Calculated properties

| Formula | Space group | Case | Theory | Remark | Result | observed |
|---|---|---|---|---|---|---|
| Bi2RuAlO6 | R-3 | - | SevenNet-l3i5 (machine-learned potential) | - | bulk modulus 117 GPa | - |
| niobium mononitride | P63mc, hexagonal | - | MACE-MPA-0 (machine-learned potential) | - | atomic volume 13.0 Å³ per atom | NbN (Fm-3m): volume 10.47 Å³/atom (diffraction) |
| AgTe2Se | I4/mmm, tetragonal | - | r²SCAN | - | Fermi-surface average of vF 8.106 10⁵ m/s | - |
| gamma-tungstic oxide | - | uniaxial [100] strain of +2% | GGA-PBE | doubtful | hole conductivity effective mass (directional harmonic mean) 1.732 m0 | - |